Simulation summary

DFT-HSE06 predicts that MgK2GeTe4 (space group I-42m, tetragonal) has a computed Eg (direct) of 1.43 eV.

the study of a defect (r²SCAN+rVV10, against HSE06's band edges, with one trapped carrier's self-interaction removed) gives germanium at the selenium position in rubidium erbium zinc selenide (RbErZnSe3) (space group Cmcm, orthorhombic) an energy of formation of the defect with the Fermi energy at the gap centre, in the growth limit that favours it of 2.21 eV.

DFT-r2SCAN predicts that cadmium zinc sulfide (Cd4ZnS5) (space group R3m, rhombohedral) has a hydrogenic donor ionization energy ED of 28.5 meV, an effective donor Bohr radius aD of 27.4 Å and an ε_static (point-charge screening) of 9.2.

DFT-r2SCAN gives ScFeC2 (space group P4/nmm) a magnetic moment per atom of 0.0 μB per atom.

r²SCAN+rVV10 predicts that Cu2MoO4 (space group C2/c) has an atomic volume of 12 Å³/atom.

RPBE gives D8m pentatungsten trisilicide (remark: +2.14 eV on another face) a carbon adsorption energy minus oxygen adsorption energy calculated with the RPBE functional of 2.45 eV.

DFT-r2SCAN gives the (112) surface of BeCN2 (space group I-4m2) an E_surf of 0.6 J/m2.

PBE0 predicts that CrZr7P16O56 (space group P-1, triclinic) (remark: the magnetic order is undecided) has a site magnetic moment (max.) of 1.66 μ_B and a saturation magnetic polarisation Js of 0.02 T.

DFT-r2SCAN predicts that La5Al2 (space group Ibam) has a volumetric mass density of 5.64 g/cm^3, a formation energy with respect to competing phases of 42 meV/atom, a cohesive energy (E_coh) of 4.08 eV per atom and a density of states at the Fermi energy of 1.06 per eV per atom.

r²SCAN+rVV10 predicts that a neutral selenium vacancy in CdCu2SiTe2Se2 (space group C2, monoclinic) (Se-rich) has a defect formation energy of 2.6 eV.

r²SCAN+rVV10 predicts that Zr2CuSi2 (space group C2/m) has a modulus of rigidity (G) of 100 GPa and a Young's modulus E of 247 GPa.

DFT-r2SCAN gives nickel palladium silicide (NiPdSi) (space group P-62m, hexagonal) a volumetric mass density of 8.60 g/cm^3, a formation energy with respect to competing phases of 41 meV/atom, a cohesive energy (E_coh) of 5.08 eV per atom and a density of states at the Fermi energy of 0.23 per eV per atom.

DFT-r2SCAN gives sulfur at an interstitial site in copper silicide (Cu7Si) (space group Fm-3m, cubic) a relaxation volume Ω_rel of an interstitial sulfur atom of 24.0 Å^3 and a change in total magnetic moment of the cell on adding one S atom of 0.00 μ_B.

DFT-HSE06 gives Ca4IrO6 (space group R-3c) an atomic volume of 13 Å³/atom. Experiment gives it a volume of 12.59 Å³/atom (293 K, diffraction).

HSE06+D3 predicts that Ca2SeI2 (space group R-3m, rhombohedral) has a computed energy gap of 3.6 eV.

DFT-HSE06 predicts that AlBe2O2N (space group Cmc21, orthorhombic) has a magnetic moment per atom of 0.0 μB per atom.

r²SCAN+U gives Ni6GeO8 (space group Fm-3m, cubic) an atomic volume of 10 Å³/atom.

r²SCAN+rVV10 gives scandium tantalum germanide (ScTaGe) (space group I4/mmm, tetragonal) (remark: the magnetic order is undecided) a site magnetic moment (max.) of 0.18 μ_B, a saturation magnetic polarisation Js of 0.00 T, an abs((N_↑ − N_↓)/(N_↑ + N_↓)) at EF of 0.00 % and an energetic preference for ferromagnetism over the lowest-lying alternative ordering of -4 meV per magnetic atom.

band alignment (HSE06, as a correction to r²SCAN+rVV10) gives the (110) surface of MgGa2SiN4 (space group I-42m) (remark: from the mean of two faces 0.9 eV apart) a minimum band offset relative to InP (HSE06) of 1.01 eV, an Ev(InP) − Ev (HSE06, lowest-energy facet) of 1.01 eV and a conduction-band discontinuity with respect to InP (HSE06 hybrid functional, lowest-energy surface) of 1.62 eV.

the study of a defect (r²SCAN+rVV10, against HSE06's band edges) predicts that antimony at the selenium position in magnesium zinc selenide (Mg4ZnSe5) (space group R3m, rhombohedral) has an energy of formation of the defect with the Fermi energy at the gap centre, in the growth limit that favours it of 2.00 eV.

DFT-r2SCAN predicts that Zn2SiS4 (space group I-42m, tetragonal) has an ε_elec from r2SCAN of 5.18.

DFT-r2SCAN predicts that molybdenum nickel carbide (Mo4Ni2C) (space group Fd-3m, cubic) has a volumetric mass density of 9.61 g/cm^3, a formation energy with respect to competing phases of -11 meV/atom, a cohesive energy (E_coh) of 5.73 eV per atom and a density of states at the Fermi energy of 0.66 per eV per atom.

r²SCAN+rVV10 gives the (11-20) surface of Fe3CoGa (space group R-3m) a workfunction of 4.8 eV.

r²SCAN+rVV10 predicts that yttrium cobalt boride (Y5Co2B6) (space group R-3m, rhombohedral) has an atomic volume of 15 Å³/atom.